PET-MAD-S 1.6 (machine-learned potential) run on InSbAl2As4 (space group Pm) (remark: without LO-TO splitting) finished: highest zone-center phonon = 372 cm⁻¹
PBE+D3(BJ) run on HgZnS2 (space group P3m1), +1% biaxial strain in the (10-10) plane, other dimensions held (remark: without LO-TO splitting) finished: highest zone-center phonon = 320 cm⁻¹
DFT (PBE) run on CdZnSeTe (space group Pmm2) (remark: without LO-TO splitting) finished: highest zone-center phonon = 173 cm⁻¹
GFN1-xTB (tight binding) run on ordered AlP0.5As0.5 (space group No. 115), constrained to the Ga2PAs lattice (remark: without LO-TO splitting) finished: highest zone-center phonon = 333 cm⁻¹
PET-OMat-S (machine-learned potential) run on tetragonal SrTiO3 (space group I4/mcm), +2% uniaxial strain along [001] (remark: without LO-TO splitting) finished: highest zone-center phonon = 779 cm⁻¹; vs observed: unstrained SrTiO3 (cubic perovskite, Pm-3m): highest zone-centre phonon = 546 cm⁻¹ (earlier experimental reports)
PET-OMAD-S (machine-learned potential) run on alpha-Ti (space group P63/mmc), +1.5% uniaxial strain along [1-100], other dimensions held (remark: without LO-TO splitting) finished: highest zone-center phonon = 214 cm⁻¹
DFT (PBE) run on AgAu2N (space group P4/mmm), +1% biaxial strain in the (001) plane, other dimensions held (remark: without LO-TO splitting) finished: highest zone-center phonon = 440 cm⁻¹
DFT (PBEsol) run on Mg2TiO4 (space group Fd-3m), on the lattice of Mg2SiO4 (remark: without LO-TO splitting) finished: highest zone-center phonon = 864 cm⁻¹; vs observed: unstrained Mg2TiO4 (alloy, Fd-3m): highest zone-centre phonon = 728 cm⁻¹ (Raman spectroscopy)
r2SCAN+D3(BJ)-ATM run on AlCl3 (space group C2/m), +2.4% biaxial strain in the (001) plane (remark: without LO-TO splitting) finished: highest zone-center phonon = 432 cm⁻¹
r2SCAN meta-GGA run on tetragonal potassium niobate, -2.4% equibiaxial strain in (001) (remark: doubtful: it relaxed to a cell whose proportions differ from the given one's by over 8%; without LO-TO splitting) finished: highest zone-center phonon = 709 cm⁻¹; vs observed: unstrained KNbO3 (orthorhombic perovskite, Amm2): highest zone-centre phonon = 602 cm⁻¹ (ceramic, 300 K, Raman scattering)
DFT (PBE) run on YSeH (space group No. 187), +1% equibiaxial strain in (0001) (remark: without LO-TO splitting) finished: highest zone-center phonon = 1006 cm⁻¹
DFT (PBEsol) run on BaTe2 (barium ditelluride) (space group No. 140) (remark: without LO-TO splitting) finished: highest zone-center phonon = 173 cm⁻¹
PET-OMat-S (machine-learned potential) run on FePd (iron palladium) (space group No. 12) (remark: without LO-TO splitting) finished: highest zone-center phonon = 247 cm⁻¹
DFT (PBEsol) run on beta-CdAu, +2.4% equibiaxial strain in (001) (remark: doubtful: the k-mesh, or the interpolation on it, may be too coarse; without LO-TO splitting) finished: highest zone-center phonon = 125 cm⁻¹
SCC-DFTB (tight binding) run on silicon-XII, +2% equibiaxial strain in (0001) (remark: without LO-TO splitting) finished: highest zone-center phonon = 468 cm⁻¹; vs observed: unstrained Si (diamond, Fd-3m): highest zone-centre phonon = 520.2 cm⁻¹ (single crystal, 298 K, Raman scattering)
DFT (PBE) run on BC2N (space group No. 17), under an applied pressure of 6 GPa (remark: without LO-TO splitting) finished: highest zone-center phonon = 1244 cm⁻¹
DFT (PBEsol) run on NbTiSi2 (space group No. 65), +2.4% equibiaxial strain in (001) (remark: without LO-TO splitting) finished: highest zone-center phonon = 378 cm⁻¹
PBE+D3(BJ) run on rutile SnO2 (space group P42/mnm), -1% biaxial strain in the (001) plane (remark: without LO-TO splitting) finished: highest zone-center phonon = 722 cm⁻¹; vs observed: unstrained SnO2 (rutile, P42/mnm): highest zone-centre phonon = 779.2 cm⁻¹ (powder, Raman)
PET-OMat-S (machine-learned potential) run on TlAgScMg (space group No. 216) (remark: without LO-TO splitting) finished: highest zone-center phonon = 195 cm⁻¹
DFT (PBEsol) run on Zr2LaNaO6 (space group No. 123) (remark: without LO-TO splitting) finished: highest zone-center phonon = 762 cm⁻¹
non-SCC DFTB (tight binding) run on α-quartz SiO2 (space group P3121) (remark: without LO-TO splitting) finished: highest zone-center phonon = 1178 cm⁻¹; vs observed: highest zone-centre phonon = 1157 cm⁻¹ (1.5 K, infrared reflectivity fit)
MACE-MPA-0 (machine-learned potential) run on SrCs3 (space group No. 221) (remark: without LO-TO splitting) finished: highest zone-center phonon = 57 cm⁻¹
SevenNet-0 (machine-learned potential) run on LiCs2SbI6 (space group No. 225), -0.75% equibiaxial strain in (001) (remark: without LO-TO splitting) finished: highest zone-center phonon = 163 cm⁻¹
PET-OMat-S (machine-learned potential) run on PdNiGeSi (space group Pm) (remark: without LO-TO splitting) finished: highest zone-center phonon = 371 cm⁻¹